spinel Fe$_2$MgO$_4$
functional: r2SCAN
maximum local spin moment: 4.150 μB
lab value: ordered moment 2.48 μB (spinel, for Fe, Fe3+ on octahedral B site, 14 mol% Mg on A sites, neutron diffraction)

Cu$_2$Li$_2$MnO$_4$ in Cmcm
functional: PBE+U
maximum local spin moment: 3.990 μB

perovskite CrLuO$_3$
functional: HSE06
remark: not the ground state
maximum local spin moment: 2.422 μB
lab value: ordered moment 2.5 μB (orthorhombic perovskite, for Cr, neutron diffraction)

CoF2 in P42/mnm, -3.6% biaxial strain in the (001) plane
functional: r2SCAN
maximum local spin moment: 2.738 μB
strain energy per atom: 16.88 meV per atom
mean in-plane stress σ$_∥$ (positive = tensile): -6.371 GPa
lab value: unstrained CoF2 (P42/mnm): ordered moment 2.57 μB (for Co, at a low temperature)

Na4CuPdF8 in P-1, +0.8% biaxial strain in the (100) plane
functional: vdW-DF-cx
maximum local spin moment: 0.675 μB

ZnMn2O4 in Imma
functional: MS2
maximum local spin moment: 4.192 μB

MnO$_3$Sn in R3c, (0001) in-plane biaxial strain of +2%
functional: r2SCAN+rVV10
remark: doubtful: differences from other cells or methods may come from unequal k-meshes, smearings or other settings
maximum local spin moment: 4.086 μB

Ag$_4$Li$_8$Mn in Fmm2
functional: PBE
maximum local spin moment: 3.820 μB

V6Mo2FeO18 in C2
functional: PBE+U
maximum local spin moment: 3.710 μB

F$_6$KMoTl$_2$ in Fm$\bar{3}$m
functional: LDA
maximum local spin moment: 2.389 μB

GaMg$_2$O$_5$V in Cc
functional: PBE+U
maximum local spin moment: 1.890 μB

NaNi$_2$PdSb$_2$ in Cmmm
functional: PBE
maximum local spin moment: 0.000 μB

LiO$_6$Sr$_3$V in R$\bar{3}$c
functional: r2SCAN
maximum local spin moment: 0.000 μB

BiFeO$_3$ in R3c, AFM stacking of FM (0001) layers
functional: r2SCAN
maximum local spin moment: 3.950 μB
lab value: BiFeO3 (R3c): ordered moment 3.9 μB (for Fe, give or take 0.2, including the spin that spreads onto neighbouring oxygen, at 5 K, by inelastic neutron scattering, on a single crystal)

Mn$_6$O$_{16}$SSr$_4$ in Fmm2
functional: PBE+U
maximum local spin moment: 3.710 μB

AlCr$_2$NbSe$_6$ in R3
functional: HSEsol
maximum local spin moment: 2.967 μB